Computed values

AgPd2Sc4(0001) slab (space group No. 166), t_film = 22.2 Å; r2SCAN+rVV10; electronic density of states near the Fermi level (within about 0.2 eV): 0.830 states/eV per atom
chalcopyrite BCuSe2, Hf_Cu, 1 in every 8 substituted; LDA; net spin magnetic moment per cell: 1.074 μB; maximum local spin moment: 0.554 μB
T2-Ta5B2Si (space group I4/mcm), neutral Ta vacancy (4-fold site), 32-atom cell, from the pure elements; SevenNet-0 (machine-learned potential); E_f: 1.6 eV
W4Mo3 (space group C2/m), (001) surface, 10.4 Å film; HSE06; workfunction: 4.1 eV
vanadium tetraphosphide, (001) film, ca. 8 Å thick; LDA; workfunction: 5.3 eV
TiNi2Al5 (space group I4/mmm); MEAM (force field) (remark: doubtful: it relaxed to a cell whose proportions differ from the given one's by over 8%); modulus of rigidity (Hill average): 65.17 GPa; Young's modulus E in the Hill approximation: 168.8 GPa; elastic constant C11: 237.4 GPa; elastic constant C12: 59.44 GPa; elastic constant C13: 114.8 GPa; elastic constant C33: 182.2 GPa
Al8CoTi3 (space group No. 10), V_Al[0] (site 3 of 5), 24-site supercell; r2SCAN; mean outward NN displacement Δr around the defect: -0.026 Å; maximum atomic displacement in the host lattice: 0.109 Å
GeNi5(100) slab (space group No. 65), t_film = 7.1 Å; HSE06 (remark: doubtful: the cells may be in different spin or electronic states, so their differences needn't come from the stated change); electronic density of states near the Fermi level (within about 0.2 eV): 0.218 states/eV per atom; degree of spin polarisation around E_F: 3.76 %; maximum local spin moment: 1.033 μB
ordered Hf0.5Zr0.5N(11-20) slab (space group No. 194), t_film = 4.8 Å; PET-OMat-S (machine-learned potential); surface energy per unit area: 2.1 J/m2
BeZnTe2 (space group Pmc21), neutral Zn-on-Te antisite (site 1 of 2), 32-atom cell; optB88-vdW+U (remark: doubtful: the result may have an error that comes from the set-up or the analysis); maximum local spin moment: 0.209 μB
Ge3SiTiW(100) slab (space group No. 5), t_film = 10.5 Å; PBEsol+DMFT; theoretical band gap: 0.0 eV
BaGdO2 (space group No. 166); PBEsol; electronic density of states near the Fermi level (within about 0.2 eV): 0.368 states/eV per atom; ⟨v_F⟩: 5.110 10⁵ m/s; degree of spin polarisation around E_F: -29.03 %; modulus of rigidity (Hill average): 65.63 GPa; Young's modulus E in the Hill approximation: 163.8 GPa; elastic constant C11: 200.8 GPa
InMgNi2, (10-10) film, thickness t ≈ 11 Å (ordered-cell indices), Ga substitution at the outermost In sites; PBEsol; workfunction: 4.6 eV
C2N2NbZr3 (space group No. 166), Ta_Nb, 1 in every 4 substituted; r2SCAN; lattice parameter a: 3.247 Å; c: 31.76 Å; doped-site bond distance d_avg, averaged over the 6 nearest neighbours: 2.254 Å; change in average atomic volume: -0.116 %
Ba5Nb4O15 (space group No. 164), Ta_Nb (3-fold site), 1 in every 4 substituted; DD-RSH-CAM; theoretical largest energy gap near the Fermi level: 4.954 eV; theoretical ε(lowest unoccupied) − ε(highest occupied): 4.954 eV [expt.: undoped Ba5Nb4O15 (P-3m1): band gap 3.78 eV (powder, diffuse reflectance)]
As2Ga3InN2(11-20) slab (space group No. 156), t_film = 5.4 Å; r2SCAN; electron affinity (EA): 4.4 eV